Relaxed structures from a DFT study of interstitial P in YF3 (Pnma)

They can include metastable forms and reference structures, such as a clean host or a free molecule. Learned potentials proposed many of the starting structures, and made any amorphous part.

A periodic cell (F72PY24, charge +1), relaxed in r2SCAN with forces of up to 0.12 eV/Å left:
97
Lattice="6.3732 -6.8609 4.3766 -6.3732 -6.8609 -4.3766 6.3732 0 -8.7532" pbc="T T T"
F 2.189 -6.399 -11.41
Y 2.453 -8.549 -10.476
Y 5.498 -1.663 -9.303
F 0.936 -7.341 -9.205
F 3.04 -5.197 -9.131
Y 5.596 -8.575 -9.009
Y 0.806 -5.159 -8.529
Y -0.938 -8.563 -8.389
F 3.382 -8.563 -8.311
F 5.274 -3.93 -8.291
F 5.349 -10.717 -8.231
F 5.351 -6.451 -8.203
F -1.117 -6.357 -8.228
F 6.985 -1.343 -7.29
F 2.04 -3.9 -7.162
F 8.484 -10.73 -7.086
F 2.089 -6.492 -7.084
F 8.455 -6.364 -7.069
F 2.137 -10.712 -7.036
F 8.464 -3.783 -7.05
Y 4.02 -11.951 -6.889
F 6.493 -8.565 -6.941
Y 3.954 -5.236 -6.893
F 0.256 -8.59 -6.662
P 5.436 -1.974 -6.651
Y 8.664 -8.562 -6.34
F 6.207 -12.056 -6.215
Y 2.417 -8.591 -6.16
F -0.142 -5.182 -6.162
F 6.164 -5.057 -6.173
F -2.044 -7.335 -6.102
F 4.371 -0.567 -6.067
F 4.286 -9.868 -6.034
F 4.261 -7.294 -6.027
F 3.943 -3.08 -6.002
F -5.333 -7.204 -5.063
F 1.035 -2.995 -4.958
F 7.386 -9.861 -4.939
F 7.399 -7.269 -4.909
F 3.057 -12.03 -4.829
F 1.102 -9.862 -4.777
F 1.098 -7.295 -4.776
F 3.023 -5.198 -4.792
F 9.424 -5.093 -4.763
F 7.458 -2.963 -4.756
Y 5.54 -8.569 -4.657
F -3.312 -5.17 -4.743
Y -0.825 -8.567 -4.523
Y 0.865 -12.012 -4.105
F 9.564 -8.568 -4.141
Y 0.853 -5.134 -4.097
Y 7.21 -5.122 -4.122
F -3.037 -8.563 -3.98
F 3.356 -8.575 -3.978
F 3.236 -1.675 -3.979
F -1.061 -10.716 -3.875
F 11.652 -6.44 -3.906
F -1.046 -3.859 -3.865
F 5.279 -3.905 -3.863
F 5.32 -10.71 -3.83
F -1.061 -6.42 -3.848
F 5.322 -6.427 -3.834
F 2.197 -13.287 -2.754
F 2.159 -10.736 -2.687
F 2.147 -6.401 -2.66
F 8.575 -6.441 -2.744
F 2.181 -3.84 -2.725
F 0.182 -1.714 -2.656
F 6.43 -8.571 -2.591
F 0.15 -8.574 -2.499
Y -2.34 -5.139 -2.472
Y 4.037 -11.968 -2.413
Y 4.034 -5.165 -2.435
Y 8.555 -8.588 -2.048
Y 2.361 -8.569 -1.903
Y 2.373 -1.704 -1.875
F -0.156 -11.975 -1.818
F -0.125 -5.138 -1.816
F 6.264 -5.118 -1.821
F -2.16 -2.982 -1.758
F -2.085 -9.848 -1.652
F 4.329 -2.938 -1.744
F 4.24 -9.842 -1.645
F -2.065 -7.283 -1.634
F 4.241 -7.282 -1.649
F 7.406 -7.286 -0.597
F 1.01 -2.981 -0.573
F 1.095 -9.863 -0.506
F 1.091 -7.283 -0.497
F 3.054 -5.078 -0.359
Y 5.517 -8.567 -0.278
Y 0.85 -12.017 0.264
Y 0.83 -5.123 0.261
F 3.312 -8.556 0.37
F 5.331 -6.405 0.507
Y 4.005 -5.093 1.88
F 4.189 -7.25 2.601

A periodic cell (F72PY24, charge +5), relaxed in r2SCAN:
97
Lattice="6.3732 -6.8609 4.3766 -6.3732 -6.8609 -4.3766 6.3732 0 -8.7532" pbc="T T T"
F 2.071 -6.445 -11.506
Y 2.206 -8.599 -10.907
Y 5.443 -8.746 -9.313
F 1.193 -7.34 -9.224
F 3.068 -4.992 -9.107
Y 5.513 -1.584 -9.005
Y 0.857 -5.227 -8.46
F -0.982 -6.49 -8.182
F 5.526 -3.961 -8.225
F 5.275 -10.662 -8.126
F 3.691 -8.394 -8.039
F 5.555 -6.429 -7.879
F 8.418 -3.981 -7.317
F 7.78 -6.438 -7.203
F 2.392 -10.624 -7.071
F 6.558 -8.344 -7.082
F 1.996 -3.722 -7.051
F 8.471 -10.788 -7.033
F 0.233 -8.68 -6.957
F 2.352 -6.367 -7.009
Y 3.858 -4.759 -6.968
F 6.404 -1.637 -6.933
Y 4.165 -11.933 -6.558
P 6.373 -6.835 -6.546
F 6.338 -12.035 -6.155
Y 2.383 -8.534 -6.239
F -0.08 -5.134 -6.227
Y 8.886 -8.912 -6.122
F -2.105 -7.318 -6.107
F 4.271 -2.884 -6.053
Y 2.402 -1.573 -6.084
F 6.189 -5.327 -6.01
F 4.3 -0.365 -5.956
F 4.967 -7.233 -5.888
F 4.326 -9.691 -5.773
F 7.191 -7.241 -5.212
F 9.057 -5.277 -5.051
F 1.034 -7.252 -4.958
F 7.47 -3.011 -4.966
F 1.116 -9.851 -4.879
F 7.217 -9.71 -4.867
F -5.395 -7.183 -4.901
F 3.114 -5.108 -4.753
Y -0.819 -8.607 -4.736
F -3.37 -5.104 -4.741
F 1.133 -2.943 -4.692
F 3.031 -11.995 -4.64
Y 5.605 -1.686 -4.61
Y 0.824 -5.14 -4.188
F -3.033 -8.537 -4.072
Y 0.819 -11.925 -3.977
F 9.675 -8.681 -3.983
F 3.161 -8.3 -4.003
F -1.085 -6.465 -3.952
F -1.135 -3.869 -4.025
F 3.365 -1.707 -3.968
F 5.298 -10.948 -3.886
Y 5.269 -8.782 -3.903
F 11.55 -6.333 -3.865
F 5.337 -3.863 -3.902
F -1.115 -10.681 -3.833
Y 7.303 -4.925 -3.777
F 5.532 -6.435 -3.687
F 8.599 -6.381 -2.709
F 2.104 -13.214 -2.604
F 2.164 -10.649 -2.616
F 0.095 -8.65 -2.616
F 2.09 -6.345 -2.617
Y -2.405 -5.238 -2.627
Y 4.084 -5.143 -2.497
F 0.081 -1.675 -2.487
Y 4.025 -12.052 -2.384
F 2.013 -3.949 -2.413
F 6.649 -8.519 -2.315
F -0.278 -5.15 -2.022
F 4.36 -9.722 -1.925
Y 2.346 -1.618 -1.95
F -0.236 -11.855 -1.756
Y 2.288 -8.528 -1.841
F 4.284 -7.327 -1.723
F 6.276 -5.019 -1.719
F -1.998 -3.088 -1.664
F 4.206 -3.022 -1.717
F -2.392 -9.907 -1.644
F -2.227 -7.29 -1.628
F 0.841 -7.235 -0.65
F 1.035 -9.809 -0.434
F 7.457 -7.206 -0.384
Y 1.102 -4.889 -0.434
F 1.071 -2.725 -0.449
F 3.211 -5.371 -0.335
Y 5.548 -8.531 -0.15
Y 0.765 -11.987 0.276
F 3.259 -8.565 0.413
F 5.338 -6.419 0.619
Y 3.989 -5.136 1.902
F 4.021 -7.305 2.669

A periodic cell (F72PY24, charge -2, atomic moments summing to 0.6 μB), relaxed in r2SCAN with forces of up to 0.17 eV/Å left:
97
Lattice="6.3732 -6.8609 4.3766 -6.3732 -6.8609 -4.3766 6.3732 0 -8.7532" pbc="T T T"
F 0.768 -8.076 -11.828
Y 2.418 -8.487 -10.575
F 0.92 -7.323 -9.314
F 2.754 -5.311 -9.257
F 4.965 -4.568 -9.055
Y 5.587 -1.526 -9.145
Y 5.578 -8.581 -8.971
Y 0.765 -5.171 -8.463
F 3.359 -8.543 -8.312
F 5.31 -13.209 -8.245
F 5.348 -10.703 -8.184
F -1.118 -6.396 -8.213
F 5.383 -6.59 -8.018
F 2.138 -3.898 -7.191
F 8.573 -10.658 -7.079
F 2.075 -6.476 -7.088
F 8.431 -6.346 -7.063
F 8.546 -3.782 -7.085
F 2.143 -10.728 -7.012
P 5.648 -2.999 -6.98
F 0.119 -8.554 -6.877
F 6.519 -8.611 -6.893
Y 4.029 -11.995 -6.816
Y 4.025 -5.19 -6.787
Y 2.3 -1.714 -6.435
Y 2.327 -8.591 -6.269
Y 8.703 -8.517 -6.29
F 6.246 -12.01 -6.187
F -0.155 -5.138 -6.175
F 4.247 -9.859 -6.027
F 4.175 -7.343 -5.975
F -2.131 -7.217 -5.953
F 4.16 -0.422 -6.01
F 6.133 -5.534 -5.919
F 3.637 -3.103 -5.475
F -5.287 -7.079 -5.143
F 1.027 -2.992 -4.963
F 7.39 -9.866 -4.899
F 1.037 -9.839 -4.872
F 1.053 -7.287 -4.861
F -3.373 -5.029 -4.861
F 3.035 -11.941 -4.771
F 7.444 -7.337 -4.802
F 3.035 -5.348 -4.749
F 9.423 -5.092 -4.742
F 7.55 -2.967 -4.748
Y 5.527 -8.562 -4.644
Y -0.839 -8.526 -4.6
Y 5.416 -1.772 -4.558
Y 0.834 -11.982 -4.08
F 9.613 -8.489 -4.128
Y 0.873 -5.128 -4.112
Y 7.216 -5.132 -4.074
F 3.327 -8.598 -3.953
F -3.002 -8.564 -3.947
F -1.064 -10.685 -3.843
F 5.283 -10.697 -3.842
F -1.061 -6.385 -3.812
F 5.339 -3.899 -3.772
F -1.038 -3.835 -3.842
F 3.35 -1.498 -3.784
F 5.326 -6.476 -3.719
F 2.162 -13.222 -2.783
F -4.004 -6.319 -2.784
F 2.243 -3.814 -2.808
F 2.121 -10.666 -2.72
F 2.196 -6.447 -2.698
F 8.508 -6.383 -2.718
F 0.215 -1.653 -2.662
F 0.164 -8.568 -2.551
F 6.462 -8.602 -2.572
Y 4 -11.963 -2.452
Y 4.029 -5.145 -2.409
Y -2.228 -5.05 -2.286
F 0.137 -5.18 -1.973
Y 2.361 -8.547 -1.878
Y 2.389 -1.665 -1.873
F -0.16 -11.913 -1.797
F 6.238 -5.119 -1.752
F -2.091 -2.781 -1.793
F -2.095 -9.826 -1.62
F 4.247 -9.823 -1.648
F -2.024 -7.253 -1.571
F 4.251 -7.27 -1.6
F 4.266 -2.963 -1.625
F 1.021 -2.986 -0.672
F 7.422 -7.276 -0.588
F 1.081 -9.84 -0.491
F 1.049 -7.276 -0.506
F 3.024 -5.094 -0.363
Y 5.55 -8.561 -0.267
Y 0.908 -11.979 0.322
Y 0.738 -5.026 0.297
F 3.309 -8.507 0.372
F 5.329 -6.389 0.537
Y 3.995 -5.07 1.901
F 4.184 -7.153 2.674

A periodic cell (F72PY24, charge -2, atomic moments summing to 0.6 μB), relaxed in r2SCAN with forces of up to 0.13 eV/Å left:
97
Lattice="6.3732 -6.8609 4.3766 -6.3732 -6.8609 -4.3766 6.3732 0 -8.7532" pbc="T T T"
P 0.001 -6.873 -10.941
Y 2.421 -8.713 -10.628
F 3.011 -5.293 -9.148
Y 5.639 -8.57 -9.017
Y 5.589 -1.717 -8.884
F 1.321 -7.651 -8.611
Y 0.804 -5.17 -8.621
F 3.482 -8.715 -8.388
F 5.231 -3.948 -8.315
F 5.416 -10.682 -8.18
F 5.364 -6.447 -8.186
F -1.037 -6.42 -8.13
F 6.991 -2.54 -7.344
F 1.99 -10.696 -7.12
F 8.608 -6.467 -7.061
F 2.2 -3.813 -7.15
F 8.456 -10.844 -7.015
Y 3.974 -11.896 -6.872
F 6.509 -8.602 -6.911
F 2.083 -6.22 -6.935
F -0.076 -8.667 -6.815
Y 4.027 -5.126 -6.823
Y 2.188 -8.466 -6.534
Y 2.289 -1.703 -6.35
Y 8.736 -8.624 -6.303
F 6.256 -5.146 -6.215
F 4.157 -7.282 -6.063
F -0.209 -5.203 -6.054
F 4.307 -2.905 -6.11
F 3.948 -9.731 -6.039
F -2.178 -7.32 -5.973
F 3.929 -0.318 -5.859
F 5.777 -11.197 -5.78
F 1.023 -3.017 -4.983
F 1.074 -9.837 -4.907
F 1.043 -7.332 -4.919
F 7.402 -7.302 -4.939
F 7.348 -3.066 -4.946
F 3.056 -11.9 -4.784
F 7.537 -9.799 -4.807
F -3.28 -5.104 -4.77
F 3.071 -5.114 -4.767
Y 5.495 -8.661 -4.71
F 9.282 -5.031 -4.739
Y -0.86 -8.634 -4.599
Y 5.487 -1.686 -4.57
F 11.442 -6.095 -4.523
Y 0.879 -11.974 -4.15
Y 0.841 -5.181 -4.115
Y 7.125 -5.179 -4.109
F -3.037 -8.708 -3.963
F 9.756 -8.454 -3.976
F 3.299 -1.788 -3.974
F 5.273 -6.468 -3.891
F 5.26 -3.892 -3.879
F -1.056 -10.772 -3.843
F 3.462 -8.565 -3.829
F -1.041 -6.478 -3.813
F -1.005 -3.871 -3.763
F 5.403 -10.639 -3.57
F -3.919 -6.571 -2.881
F 2.197 -13.291 -2.775
F 2.142 -6.48 -2.777
F 8.441 -6.387 -2.761
F 2.145 -3.882 -2.822
F 2.196 -10.695 -2.728
F 0.227 -1.686 -2.693
F 6.481 -8.49 -2.594
F 0.198 -8.595 -2.55
Y 3.994 -5.176 -2.481
Y 4.039 -11.99 -2.414
Y -2.274 -5.186 -2.399
Y 2.353 -1.759 -1.955
F 0.095 -11.941 -1.936
Y 2.398 -8.575 -1.891
F -0.091 -5.258 -1.777
F 6.194 -5.155 -1.822
F -1.972 -9.913 -1.63
F -2.048 -7.36 -1.612
F 4.249 -7.27 -1.596
F -2.183 -3.076 -1.596
F 4.197 -3.055 -1.643
F 4.245 -9.868 -1.548
F 0.99 -3.11 -0.799
F 7.433 -7.271 -0.558
F 1.056 -0.468 -0.617
F 1.131 -9.857 -0.493
F 1.12 -7.281 -0.482
F 2.931 -5.187 -0.542
Y 5.55 -8.569 -0.256
Y 0.903 -12.061 0.196
Y 0.897 -5.091 0.336
F 3.32 -8.634 0.395
F 5.35 -6.416 0.546
F 2.442 -4.017 1.665
Y 4.205 -5.281 2.16
F 4.307 -7.53 2.561

A periodic cell (F72PY24, charge +4, atomic moments summing to 0.8 μB), relaxed in r2SCAN with forces of up to 0.23 eV/Å left:
97
Lattice="6.3732 -6.8609 4.3766 -6.3732 -6.8609 -4.3766 6.3732 0 -8.7532" pbc="T T T"
F 2.089 -6.448 -11.502
Y 2.254 -8.587 -10.821
Y 5.465 -8.712 -9.263
F 1.135 -7.305 -9.265
F 3.082 -5.04 -9.096
Y 5.524 -1.617 -8.977
Y 0.831 -5.165 -8.483
F 5.276 -10.671 -8.167
F 3.522 -8.458 -8.216
F -1.01 -6.449 -8.206
F 5.511 -4.013 -8.2
F 5.587 -6.503 -7.849
F 8.443 -3.98 -7.269
F 7.82 -6.45 -7.169
F 6.684 -8.436 -7.082
F 2.145 -6.339 -7.061
F 2.033 -3.752 -7.052
F 8.481 -10.785 -7.024
F 2.352 -10.621 -7.035
F 0.214 -8.626 -6.957
Y 3.855 -4.924 -6.876
F 6.444 -1.667 -6.931
Y 4.138 -11.94 -6.623
P 6.43 -6.869 -6.465
Y 2.41 -8.483 -6.258
F 6.313 -12.011 -6.185
F -0.122 -5.101 -6.205
Y 8.901 -8.89 -6.119
F -2.111 -7.309 -6.101
F 4.284 -2.948 -6.063
Y 2.404 -1.629 -6.133
F 6.232 -5.29 -5.995
F 4.293 -0.391 -5.981
F 4.368 -9.674 -5.873
F 4.253 -7.06 -5.898
F 7.489 -7.2 -5.085
F 1.093 -9.846 -4.904
F 7.243 -9.728 -4.871
F -5.384 -7.196 -4.908
F 1.042 -7.245 -4.926
F 9.225 -5.157 -4.939
F 7.472 -3.003 -4.942
F 3.041 -11.979 -4.673
Y -0.814 -8.597 -4.725
F -3.364 -5.101 -4.74
F 3.043 -5.015 -4.687
F 1.113 -2.945 -4.717
Y 5.593 -1.683 -4.614
Y 0.803 -5.136 -4.165
Y 5.27 -8.682 -4.052
Y 0.835 -11.934 -4.018
F 9.693 -8.666 -3.973
F -3.036 -8.54 -4.045
F 3.125 -8.452 -3.957
F -1.134 -3.856 -3.978
F 3.357 -1.727 -3.977
F 5.276 -10.867 -3.88
F -1.094 -10.696 -3.852
F -1.093 -6.458 -3.937
F 11.583 -6.357 -3.862
F 5.353 -3.855 -3.877
F 5.522 -6.419 -3.772
Y 7.322 -4.945 -3.804
F 8.601 -6.389 -2.702
F 2.112 -13.227 -2.637
F 2.149 -10.673 -2.622
F 0.096 -8.643 -2.594
F 2.106 -6.367 -2.635
Y -2.401 -5.224 -2.594
Y 4.072 -5.134 -2.501
F 0.088 -1.685 -2.501
Y 4.025 -12.025 -2.398
F 6.635 -8.538 -2.394
F 2.001 -3.956 -2.394
F -0.268 -5.167 -1.989
F 4.344 -9.717 -1.88
Y 2.345 -1.622 -1.943
F -0.205 -11.885 -1.769
Y 2.305 -8.544 -1.839
F -2.301 -9.877 -1.694
F 4.301 -7.306 -1.748
F 6.274 -5.059 -1.75
F 4.201 -3.017 -1.704
F -2.18 -7.263 -1.621
F -1.989 -3.091 -1.635
F 0.887 -7.235 -0.637
F 1.043 -9.827 -0.446
F 7.46 -7.225 -0.431
Y 1.085 -4.906 -0.37
F 1.07 -2.747 -0.443
F 3.205 -5.361 -0.325
Y 5.554 -8.534 -0.188
Y 0.782 -11.994 0.271
F 3.279 -8.553 0.419
F 5.35 -6.424 0.603
Y 4.026 -5.126 1.913
F 4.045 -7.289 2.684

A periodic cell (F72PY24, charge -1), relaxed in r2SCAN with forces of up to 0.14 eV/Å left:
97
Lattice="6.3732 -6.8609 4.3766 -6.3732 -6.8609 -4.3766 6.3732 0 -8.7532" pbc="T T T"
F 2.318 -6.355 -11.468
Y 2.48 -8.51 -10.485
F 0.937 -7.3 -9.316
Y 5.535 -1.528 -9.252
F 2.822 -5.345 -9.15
F 1.222 -9.807 -9.013
Y 5.614 -8.589 -8.973
F 4.945 -4.357 -8.821
Y 0.743 -5.152 -8.465
F 3.396 -8.535 -8.285
F 5.364 -10.722 -8.184
F -1.121 -6.391 -8.181
F 5.378 -6.561 -8.087
F 7.24 -1.423 -7.527
F 2.076 -3.902 -7.165
F 2.03 -6.506 -7.067
F 8.418 -6.327 -7.054
F 2.133 -10.768 -6.971
F 8.561 -10.697 -7.041
F 8.571 -3.771 -7.042
F 6.498 -8.605 -6.9
Y 3.923 -5.272 -6.89
P 5.89 -2.527 -6.901
Y 4.019 -12.011 -6.827
F 0.136 -8.555 -6.824
Y 2.33 -1.718 -6.379
Y 8.672 -8.517 -6.312
F 6.226 -12.02 -6.168
Y 2.334 -8.622 -6.227
F -0.175 -5.144 -6.153
F 6.096 -5.284 -6.088
F 4.255 -9.864 -6.023
F -2.14 -7.276 -6.013
F 4.175 -7.323 -5.985
F 4.024 -3.199 -5.959
F 4.093 -0.373 -5.92
F -5.287 -7.112 -5.143
F 1.052 -3.003 -4.96
F 7.377 -9.858 -4.909
F 7.387 -7.281 -4.892
F 3.034 -11.925 -4.761
F 1.034 -9.846 -4.837
F 1.047 -7.293 -4.825
F 2.995 -5.233 -4.8
F -3.367 -5.08 -4.827
F 9.428 -5.088 -4.737
Y 5.516 -8.56 -4.633
Y -0.851 -8.532 -4.578
Y 5.447 -1.701 -4.437
Y 0.839 -11.994 -4.094
F 9.595 -8.541 -4.125
Y 0.843 -5.14 -4.089
Y 7.202 -5.115 -4.103
F 3.316 -8.598 -3.962
F 3.253 -1.74 -3.968
F -1.066 -10.698 -3.853
F -2.987 -8.569 -3.92
F 11.713 -6.398 -3.853
F 5.278 -10.693 -3.821
F -1.094 -6.387 -3.802
F 5.306 -6.428 -3.795
F 5.308 -3.868 -3.811
F -1.04 -3.843 -3.823
F 2.192 -13.285 -2.821
F 8.485 -6.423 -2.766
F 2.197 -3.846 -2.769
F 2.112 -10.694 -2.691
F 2.184 -6.431 -2.705
F 0.205 -1.662 -2.687
F 6.494 -8.581 -2.586
F 0.16 -8.573 -2.524
Y 3.991 -11.963 -2.426
Y 4.023 -5.141 -2.417
Y -2.236 -5.062 -2.241
Y 2.359 -8.538 -1.878
F 0.038 -5.19 -1.876
Y 2.375 -1.7 -1.916
F -0.155 -11.942 -1.798
F 6.229 -5.116 -1.779
F -2.119 -2.805 -1.82
F -2.061 -9.833 -1.606
F 4.238 -9.828 -1.643
F -2.015 -7.254 -1.562
F 4.263 -7.272 -1.641
F 4.257 -2.963 -1.65
F 0.988 -2.997 -0.69
F 7.42 -7.274 -0.597
F 1.112 -9.851 -0.469
F 1.076 -7.276 -0.487
F 3.011 -5.084 -0.354
Y 5.551 -8.568 -0.297
Y 0.901 -11.994 0.321
F 3.317 -8.502 0.367
Y 0.739 -4.986 0.375
F 5.326 -6.403 0.527
Y 4.004 -5.072 1.893
F 4.145 -7.156 2.663

A periodic cell (F72PY24, charge +1), relaxed in r2SCAN:
97
Lattice="6.3732 -6.8609 4.3766 -6.3732 -6.8609 -4.3766 6.3732 0 -8.7532" pbc="T T T"
F 1.827 -6.718 -11.67
Y 2.331 -8.693 -10.479
F 1.064 -7.298 -9.253
F 3.056 -5.154 -9.127
Y 5.56 -8.551 -9.033
Y 5.46 -1.715 -8.936
Y 0.874 -5.142 -8.486
F 3.321 -8.608 -8.359
F 5.238 -10.671 -8.191
F -1.058 -6.423 -8.249
F 5.342 -6.405 -8.248
F 5.322 -3.872 -8.223
F 8.607 -10.929 -7.133
F 2.131 -10.727 -7.096
F 8.512 -6.45 -7.116
F 2.17 -6.429 -7.102
F 2.147 -3.863 -7.093
F 6.526 -8.583 -6.969
F 8.512 -3.861 -7.039
F 0.154 -8.58 -6.927
F 6.469 -1.772 -6.86
Y 3.972 -12.001 -6.814
Y 4.04 -5.143 -6.826
Y 2.409 -8.581 -6.309
Y 8.726 -8.614 -6.337
F -0.09 -5.089 -6.263
Y 2.338 -1.719 -6.298
F 6.226 -12.003 -6.197
F 6.243 -5.137 -6.165
F 4.284 -7.293 -6.065
F 4.248 -9.856 -6.027
F 4.233 -2.997 -6.03
F 4.209 -0.432 -6.022
F -1.821 -7.006 -5.835
F 7.464 -9.879 -4.958
F 1.141 -9.91 -4.932
F 1.185 -7.321 -4.937
F 7.442 -7.298 -4.921
F 1.058 -2.989 -4.899
F 3.058 -11.976 -4.764
F 3.1 -5.138 -4.773
F 9.371 -5.15 -4.768
F 7.382 -3.031 -4.818
Y -0.637 -8.652 -4.66
Y 5.566 -8.547 -4.672
Y 5.506 -1.718 -4.637
P -3.185 -6.861 -4.372
Y 0.919 -5.147 -4.188
Y 0.818 -12.03 -4.09
Y 7.185 -5.175 -4.075
F 3.38 -8.572 -3.979
F 9.653 -8.583 -3.974
F 3.323 -1.705 -3.997
F -1.048 -10.753 -3.918
F 5.371 -10.691 -3.928
F -1.098 -3.997 -3.937
F 5.31 -6.424 -3.825
F 11.567 -6.401 -3.81
F 5.288 -3.843 -3.789
F -2.705 -8.614 -3.652
F -0.641 -6.551 -3.568
F 2.233 -13.3 -2.805
F 2.121 -10.676 -2.78
F 2.176 -6.417 -2.732
F 8.468 -6.429 -2.681
F 2.147 -3.873 -2.729
F 0.034 -1.871 -2.651
Y 4.049 -11.889 -2.643
F 6.509 -8.584 -2.582
F 0.178 -8.707 -2.542
Y 4.025 -5.108 -2.41
Y -2.15 -5.164 -2.307
Y 2.156 -1.696 -2.063
Y 2.357 -8.555 -1.923
F -0.173 -11.874 -1.828
F 6.227 -5.138 -1.777
F 4.239 -9.861 -1.706
F -0.028 -4.99 -1.719
F -2.115 -9.907 -1.59
F -2.228 -7.282 -1.566
F 4.241 -7.271 -1.63
F -2.141 -2.987 -1.641
F 4.146 -2.794 -1.614
F 0.646 -0.308 -0.803
F 2.71 -11.969 -0.717
F 1.053 -7.258 -0.566
F 1.053 -9.828 -0.452
F 7.411 -7.317 -0.498
F 3.06 -5.102 -0.356
F 1.104 -2.864 -0.433
Y 5.511 -8.61 -0.306
Y 0.642 -11.928 0.289
Y 0.867 -5.112 0.312
F 3.32 -8.62 0.363
F 5.327 -6.464 0.573
Y 4.022 -5.166 1.929
F 4.203 -7.305 2.739

A periodic cell (F72PY24, charge -2, atomic moments summing to 0.6 μB), relaxed in r2SCAN with forces of up to 0.21 eV/Å left:
97
Lattice="6.3732 -6.8609 4.3766 -6.3732 -6.8609 -4.3766 6.3732 0 -8.7532" pbc="T T T"
F 2.159 -6.453 -11.543
Y 2.416 -8.546 -10.659
F 2.944 -5.159 -9.312
F 1.135 -7.255 -9.249
Y 5.567 -8.54 -9.024
Y 5.529 -1.746 -8.991
F 3.336 -8.607 -8.376
Y 0.913 -5.06 -8.429
F 5.384 -10.705 -8.153
F -0.993 -6.42 -8.202
F 5.37 -6.389 -8.226
F 5.336 -3.884 -8.234
F 8.534 -10.715 -7.212
F 8.585 -6.404 -7.166
F 6.618 -8.52 -7.087
F 2.25 -6.438 -7.078
F 2.463 -3.989 -7.106
F 8.584 -3.805 -7.12
F 2.1 -10.815 -7.031
F 0.152 -8.577 -6.927
F 6.587 -1.706 -6.942
Y 4.115 -12.018 -6.782
Y 4.223 -5.256 -6.61
Y 2.381 -8.595 -6.319
Y 8.743 -8.591 -6.344
F 6.485 -5.053 -6.326
Y 2.428 -1.824 -6.27
F 6.301 -12.092 -6.17
F 4.323 -7.502 -6.21
F -0.099 -5.117 -6.229
F -2.198 -7.257 -6.079
F 4.207 -9.907 -5.99
F 4.415 -3.022 -6.025
F 4.337 -0.473 -6.005
F 7.378 -9.942 -5.191
F 1.045 -7.274 -4.956
F 7.445 -7.303 -5.007
F 0.999 -3.039 -4.956
F -5.317 -7.307 -4.931
F 7.518 -2.969 -4.884
F 3.022 -12.13 -4.787
F 1.188 -9.768 -4.818
F -3.284 -5.089 -4.777
F 9.476 -5.074 -4.791
F 2.929 -5.007 -4.757
Y -0.86 -8.636 -4.727
Y 5.652 -1.68 -4.657
Y 5.605 -8.549 -4.521
F 5.089 -6.073 -4.536
Y 0.818 -12.007 -4.257
Y 7.29 -5.176 -4.194
Y 0.775 -5.154 -4.123
F 5.24 -10.787 -3.961
F 9.721 -8.679 -3.981
F 3.404 -8.426 -3.99
F 3.498 -1.827 -4.023
F -1.081 -6.44 -3.909
F -1.092 -3.865 -3.894
F -2.893 -8.537 -3.842
F 11.719 -6.45 -3.824
F 5.428 -3.795 -3.825
F -0.952 -10.615 -3.587
F 6.993 -9.398 -2.978
F 8.845 -6.536 -2.899
F 2.215 -10.651 -2.785
F 2.089 -6.362 -2.775
F 2.013 -3.812 -2.757
F 2.101 -13.054 -2.568
F 0.126 -8.465 -2.61
Y 4.045 -11.961 -2.459
Y -2.362 -5.149 -2.495
Y 3.997 -5.012 -2.507
F -0.061 -1.781 -2.453
P 6.397 -6.845 -2.2
Y 2.202 -1.58 -2.171
Y 2.309 -8.537 -1.995
F -0.16 -5.129 -1.839
F -0.195 -12.037 -1.688
F 4.321 -9.743 -1.744
F -2.16 -3.03 -1.657
F 3.963 -2.846 -1.675
F -2.11 -9.841 -1.563
F -2.106 -7.243 -1.611
F 3.952 -7.16 -1.5
F 5.806 -4.292 -1.425
F 1.039 -9.851 -0.622
F 1.078 -7.246 -0.575
F 1.09 -2.951 -0.546
F 3.077 -5.016 -0.419
Y 5.507 -8.519 -0.208
F 7.711 -7.621 0.132
Y 0.857 -12.016 0.247
Y 0.897 -5.089 0.212
F 3.321 -8.621 0.394
F 5.351 -6.393 0.61
Y 4.054 -5.104 1.945
F 4.211 -7.291 2.769
